First-principles data

Compound & Symmetry & System & measured & Method & Volume per atom [Å3/atom] \\
\hline
face-centered cubic Pd & - & - & volume 14.75 Å³/atom (diffraction) & PBE & 15.3 \\
TiZr2NbN4 & P-6m2 & - & - & r2SCAN & 11.0 \\
defect chalcopyrite HgGa$_{2}$Se$_{4}$ & - & - & - & WC & 26.0 \\
ScInN2 & P-4m2 & - & - & PBEsol & 14.8 \\
AlB$_{2}$N$_{3}$ & I$\bar{4}$m2 & (001)-plane biaxial strain: -1.6% & - & PBEsol & 7.1 \\
CdCl$_{2}$ & R$\bar{3}$m & P = 1.5 GPa & CdCl2 (R-3m) at ambient pressure: volume 24.94 Å³/atom (diffraction) & PBE+D3 & 23.8 \\
Ti$_{2}$TaAl$_{5}$ & P4/mmm & - & - & RPBE & 16.5 \\
B1 CaS & - & (001)-plane biaxial strain: +0.75% & unstrained CaS (Fm-3m): volume 23.03 Å³/atom (diffraction) & LDA & 21.8 \\